DFT results

| crystal | symmetry | case | method | remark | result | experiment |
|---|---|---|---|---|---|---|
| ScGaN2 | #156 | pressure: 3 GPa | PBE | - | mean atomic volume 13 Å^3/atom | - |
| MnNbS4 | #38 | ε_biax = +0.8% in the (100) plane | rev-vdW-DF2 | doubtful | E_strained − E_unstrained 0.938 meV/atom | - |
| CdI2-type FeBr2 | P-3m1 | -0.5% uniaxial strain along [11-20] | rev-vdW-DF2 | - | DOS near EF (about ±0.2 eV) 0.934 states/eV per atom; ⟨vF⟩ 1.238 10⁵ m/s; spin polarization ratio near the Fermi energy -100 %; largest on-site spin moment 3.450 μ_B; E_strained − E_unstrained 0.110 meV/atom; uniaxial tensile stress (negative in compression) -0.293 GPa | unstrained FeBr2 (CdI2-type, P-3m1): ordered moment 4.4 μB (for Fe) |
| MgCd2ZnTe4 | #8 | - | PET-OMat-S (machine-learned potential) | - | B0 36 GPa | - |
| ScSb3SeTe5 | - | sheet | PBEsol | - | average nearest-neighbor distance ⟨dNN⟩ 2.874 Å; thickness excluding van der Waals radii 7.326 Å; lattice parameter a 4.143 Å; lattice constant b 7.238 Å; mean distance between the scandium site and the 6 closest atoms 2.923 Å | - |
| AgTlS | Pnma | - | r²SCAN+SOC | - | reciprocal of the direction-averaged inverse hole effective mass 0.929 m_0 | - |
| rutile TiO2 | #136 | uniaxial strain ε = -2% along [100] | LDA | - | calculated Eg^dir 1.887 eV | unstrained TiO2 (rutile, P42/mnm): smallest direct gap 3.2 eV |
| Fe2Si | #194 | at the lattice parameters of Fe2Ge | LDA | - | net spin moment 1.3 Bohr magnetons per atom | - |
| CoAl2B6 | #166 | - | r²SCAN | - | mean atomic volume 8 Å^3/atom | - |
| AgScSTe | #1 | - | PBE | - | formation enthalpy -0.9 eV per atom | - |
| InAl3P2As2 | Pm | +2.4% biaxial strain in the (001) plane | MS2 | - | reciprocal of the direction-averaged inverse hole effective mass 0.246 m_0 | - |
| Al2PAs | #160 | - | PET-OMAD-S (machine-learned potential) | - | ΔE relative to the Cm configuration 3.927 meV/atom | - |
| AuNaTe4 | P2/c | at 2 GPa | PBE | doubtful: the gap is so narrow that the bands may be inverted | average electron effective mass 0.25 m_0 | - |
| ZrTiSi4 | #22 | ε_biax = +1.6% in the (010) plane | PET-OMat-S (machine-learned potential) | - | E_strained − E_unstrained 8.345 meV/atom; ⟨σ∥⟩ (tension positive) 5.155 GPa | - |
| Pd | #225 | pressure: 3 GPa | PBE | - | DOS near EF (about ±0.2 eV) 2.217 states/eV per atom; ⟨vF⟩ 2.868 10⁵ m/s | - |
| GeBiSbS4 | R3m | on the lattice of GeBiSbSe4 | r²SCAN+rVV10 | doubtful | DOS near EF (about ±0.2 eV) 0.071 states/eV per atom | - |
| W2TiRuO8 | #10 | ε_biax = +3% in the (001) plane | PBEsol | - | mean atomic volume 11 Å^3/atom | - |
| Cs3CeBr6 | #225 | pressure: 1.5 GPa | PBEsol | - | largest on-site spin moment 0.985 μ_B | - |
| CoAuSi2 | Pmn21 | - | PET-OMat-S (machine-learned potential) | - | mean atomic volume 14 Å^3/atom | - |
| InGa3Se4 | P3m1 | +1.5% uniaxial strain along [11-20] | PBE+D3(BJ) | - | average lateral strain -0.385 % | - |
| GeSSe | P3m1 | +1% uniaxial strain along [1-100] | PET-MAD-S 1.6+D3(BJ) (machine-learned potential) | - | E_strained − E_unstrained 0.630 meV/atom; uniaxial tensile stress (negative in compression) 0.983 GPa | - |
| RuCuAl4 | P4/nmm | +2% biaxial strain in the (001) plane, other dimensions held | PBEsol | - | DOS near EF (about ±0.4 eV) 0.436 states/eV per atom | - |
| MoSi2-type Hf2Cu | I4/mmm | -0.8% biaxial strain in the (001) plane | PBEsol | - | mean atomic volume 18 Å^3/atom | unstrained Hf2Cu (I4/mmm): volume 18.64 Å³/atom (diffraction) |
| Cd2WMoO8 | #3 | uniaxial strain ε = -1.2% along [001] | HSE06 | - | calculated E_gap 3.9 eV | - |